DFT results

| compound | space group | system | method | remark | result | expt. |
|---|---|---|---|---|---|---|
| Pb4Sn3S6Se | Cm | +1% strain applied along the [010] axis | HSE06 hybrid DFT | doubtful: the cell may not be fully relaxed | a-axis lattice constant 14.00 Å; unit-cell parameter c 12.62 Å; min. Pb–1NN distance 2.802 Å; maximum first-shell bond length around lead 3.216 Å; mean transverse normal strain -0.308 % | - |
| Ge6Se5Te | C2/m | -0.5% strain applied along the [010] axis | r2SCAN meta-GGA | - | a-axis lattice constant 17.64 Å; b-axis length 3.962 Å; unit-cell parameter c 8.313 Å; density ρ 5.617 g/cc; mean NN distance 2.676 Å; min. Ge–1NN distance 2.612 Å | - |
| ordered In0.5Al0.5BP2 | P3m1 | biaxial ε∥ = -4.5%, (0001) plane | r2SCAN meta-GGA | - | a-axis lattice constant 3.417 Å; unit-cell parameter c 12.48 Å; density ρ 3.780 g/cc; mean NN distance 2.106 Å; min. B–1NN distance 1.956 Å; maximum first-shell bond length around boron 2.071 Å | - |
| KMgBiI6 | P312 | biaxial ε∥ = +1.5%, (0001) plane | HSE06 hybrid DFT | - | a-axis lattice constant 7.859 Å; unit-cell parameter c 7.696 Å; density ρ 4.170 g/cc; mean NN distance 3.035 Å; min. Mg–1NN distance 2.943 Å; maximum first-shell bond length around magnesium 2.943 Å | - |
| hexagonal Laves phase Mn2Co3Ge | P63/mmc | -0.5% biaxial strain in the (11-20) plane | r2SCAN meta-GGA | - | a-axis lattice constant 4.755 Å; unit-cell parameter c 7.754 Å; density ρ 7.825 g/cc; mean NN distance 2.459 Å; min. Mn–1NN distance 2.758 Å; maximum first-shell bond length around manganese 2.958 Å | unstrained Mn2Co3Ge (λ1, MgZn2 type, P63/mmc): a = 4.803, c = 7.739 Å |
| ordered Cd0.75Zn0.25Se0.5Te0.5 | R3m | - | DFT (PBEsol) | - | a-axis lattice constant 4.372 Å; unit-cell parameter c 42.91 Å; density ρ 5.720 g/cc; mean NN distance 2.637 Å | - |
| CrAu2 | Pnma | - | DFT (PBEsol) | - | a-axis lattice constant 4.920 Å; b-axis length 4.652 Å; unit-cell parameter c 8.432 Å; density ρ 15.35 g/cc; mean NN distance 2.778 Å; min. Au–1NN distance 2.761 Å | - |
| Ni5CuGa4 | P4/mmm | -2.4% biaxial strain in the (001) plane | r2SCAN meta-GGA | - | a-axis lattice constant 2.811 Å; unit-cell parameter c 14.72 Å; density ρ 9.079 g/cc; mean NN distance 2.464 Å; min. Ni–1NN distance 2.434 Å; maximum first-shell bond length around nickel 2.993 Å | - |
| β-manganese(II) pyrovanadate | C2/m | biaxial ε∥ = -2.4%, (001) plane | HSE06 hybrid DFT | - | a-axis lattice constant 6.595 Å; b-axis length 8.516 Å; unit-cell parameter c 5.037 Å; density ρ 3.896 g/cc; mean NN distance 1.770 Å; min. Mn–1NN distance 2.096 Å | Mn2V2O7 (C2/m): a = 6.71, b = 8.726, c = 4.97 Å (on the paper's own axes); unstrained Mn2V2O7 (thortveitite type, C2/m): density = 3.79 g/cm³ (pycnometry) |
| ordered WSi1.5Ge0.5 | Amm2 | - | r2SCAN meta-GGA | - | a-axis lattice constant 4.210 Å; b-axis length 3.243 Å; unit-cell parameter c 12.39 Å; density ρ 10.30 g/cc; mean NN distance 2.600 Å | - |
| MnCu2Zn | P4/mmm | biaxial ε∥ = -1%, (001) plane | DFT (PBEsol) | - | a-axis lattice constant 2.624 Å; unit-cell parameter c 7.017 Å; density ρ 8.505 g/cc; mean NN distance 2.553 Å; min. Mn–1NN distance 2.553 Å; maximum first-shell bond length around manganese 2.624 Å | - |
| VAu | P4/mmm | -1.5% uniaxial strain along [001] | r2SCAN meta-GGA | doubtful | a-axis lattice constant 2.745 Å; unit-cell parameter c 4.039 Å; mean NN distance 2.745 Å; min. Au–1NN distance 2.745 Å | - |
| Ni5In2 | Cccm | biaxial ε∥ = +3%, (001) plane | r2SCAN meta-GGA | - | a-axis lattice constant 6.466 Å; b-axis length 11.52 Å; unit-cell parameter c 5.162 Å; density ρ 9.039 g/cc; mean NN distance 2.496 Å; min. In–1NN distance 2.625 Å | - |
| ordered CrSeCl0.5I0.5 | Pmm2 | - | r2SCAN+rVV10 | - | a-axis lattice constant 3.652 Å; b-axis length 5.018 Å; unit-cell parameter c 7.973 Å; density ρ 4.822 g/cc; mean NN distance 2.508 Å; min. I–1NN distance 2.688 Å | - |
| Al4NPAs2 | P3m1 | at 2 gigapascals | r2SCAN meta-GGA | - | a-axis lattice constant 3.733 Å; unit-cell parameter c 12.25 Å; density ρ 3.401 g/cc; mean NN distance 2.202 Å; Al-site bond distance averaged over the first neighbor shell 2.281 Å | - |
| Mo2VReTe8 | Imm2 | - | r2SCAN+rVV10 | - | a-axis lattice constant 3.534 Å; b-axis length 28.28 Å; unit-cell parameter c 6.136 Å; density ρ 7.852 g/cc; mean NN distance 2.701 Å; min. Re–1NN distance 2.685 Å | - |
| ThCr2Ge2 | I4/mmm | - | DFT (PBEsol) | - | a-axis lattice constant 4.094 Å; unit-cell parameter c 10.60 Å; density ρ 8.995 g/cc; mean NN distance 2.608 Å; min. Cr–1NN distance 2.470 Å; maximum first-shell bond length around chromium 2.470 Å | a = 4.11, c = 10.83 Å (powder X-ray diffraction) |
| PbSiC2 | Pmm2 | at 0.5 gigapascals | r2SCAN+rVV10 | - | a-axis lattice constant 2.669 Å; b-axis length 3.131 Å; unit-cell parameter c 7.422 Å; density ρ 6.942 g/cc; mean NN distance 1.888 Å; min. Pb–1NN distance 2.520 Å | - |
| AuCu2GaS4 | I-42m | biaxial ε∥ = +1%, (001) plane | r2SCAN meta-GGA | - | a-axis lattice constant 5.453 Å; unit-cell parameter c 10.32 Å; density ρ 5.648 g/cc; mean NN distance 2.300 Å; min. Ga–1NN distance 2.287 Å; maximum first-shell bond length around gallium 2.287 Å | - |
| WCrO6 | P4/nmm | at 5 gigapascals | r2SCAN meta-GGA | - | a-axis lattice constant 5.088 Å; unit-cell parameter c 8.032 Å; density ρ 5.301 g/cc; mean NN distance 1.749 Å; min. O–1NN distance 1.607 Å; maximum first-shell bond length around oxygen 1.852 Å | - |
| CaRhFeAsP | Imm2 | - | r2SCAN meta-GGA | - | a-axis lattice constant 3.889 Å; b-axis length 3.932 Å; unit-cell parameter c 10.97 Å; density ρ 6.035 g/cc; mean NN distance 2.454 Å; min. As–1NN distance 2.388 Å | - |
| CuMnO2 | P-1 | +1% strain applied along the [100] axis | r2SCAN meta-GGA | - | a-axis lattice constant 2.907 Å; b-axis length 3.128 Å; unit-cell parameter c 5.873 Å; density ρ 5.421 g/cc; mean NN distance 1.856 Å; min. Cu–1NN distance 1.831 Å | CuMnO2 (P-1): a = 2.88 Å (2 K, neutron powder diffraction, on the paper's own axes); unstrained CuMnO2 (crednerite, C2/m): density = 5.46 g/cm³ (calculated from X-ray cell) |
| Fe2InGa3Se8 | C2 | no spin | DFT (PBEsol) | - | a-axis lattice constant 7.695 Å; b-axis length 11.18 Å; unit-cell parameter c 7.703 Å; density ρ 5.348 g/cc; mean NN distance 2.333 Å | - |
| BeCuGaSe3 | Cc | biaxial ε∥ = -1%, (001) plane | HSE06 hybrid DFT | - | a-axis lattice constant 6.614 Å; b-axis length 11.46 Å; unit-cell parameter c 6.693 Å; density ρ 5.257 g/cc; mean NN distance 2.269 Å; min. Be–1NN distance 2.181 Å | - |
| VPtSe4 | C2/m | - | rev-vdW-DF2 | - | a-axis lattice constant 12.68 Å; b-axis length 3.580 Å; unit-cell parameter c 6.330 Å; density ρ 7.489 g/cc; mean NN distance 2.520 Å; lattice parameter β (conventional cell) 119.8 degrees | - |
| HMnOI | Pmc21 | -1% biaxial strain in the (010) plane | r2SCAN meta-GGA | - | a-axis lattice constant 3.728 Å; b-axis length 6.567 Å; unit-cell parameter c 10.93 Å; density ρ 4.937 g/cc; mean NN distance 1.765 Å; min. I–1NN distance 2.859 Å | - |
| beryllium telluride | P4_2/mnm | - | r2SCAN meta-GGA | - | a-axis lattice constant 6.889 Å; unit-cell parameter c 4.016 Å; density ρ 4.760 g/cc; mean NN distance 2.430 Å | BeTe (F-43m): density = 5.09 g/cm³ |
| LaNiSb | P6_3/mmc | - | DFT (PBEsol) | - | a-axis lattice constant 4.368 Å; unit-cell parameter c 8.332 Å; density ρ 7.705 g/cc; mean NN distance 2.771 Å | a = 4.406, c = 8.396 Å (X-ray powder diffraction) |
| CsNaBr2 | P4/nmm | -1.5% biaxial strain in the (001) plane | HSE06 hybrid DFT | - | a-axis lattice constant 5.376 Å; unit-cell parameter c 10.68 Å; density ρ 3.397 g/cc; mean NN distance 3.011 Å; min. Na–1NN distance 2.796 Å; maximum first-shell bond length around sodium 2.852 Å | - |
| InGa3Tl4Se8 | P3m1 | -0.5% biaxial strain in the (0001) plane | r2SCAN+D3(BJ) | - | a-axis lattice constant 3.937 Å; unit-cell parameter c 33.30 Å; density ρ 6.587 g/cc; mean NN distance 2.599 Å; min. In–1NN distance 2.620 Å; maximum first-shell bond length around indium 2.785 Å | - |
| BaLaFeSnO6 | Pc | spins ferromagnetic | r2SCAN meta-GGA | - | a-axis lattice constant 5.720 Å; b-axis length 5.744 Å; unit-cell parameter c 9.869 Å; density ρ 6.863 g/cc; mean NN distance 2.137 Å; lattice parameter β (conventional cell) 125.3 degrees | - |
| ordered CsCuCdSe1.5S0.5 | Cm | +1.5% strain applied along the [100] axis | HSE06 hybrid DFT | - | a-axis lattice constant 14.88 Å; b-axis length 6.764 Å; unit-cell parameter c 6.050 Å; density ρ 4.836 g/cc; mean NN distance 2.589 Å; min. Cd–1NN distance 2.591 Å | - |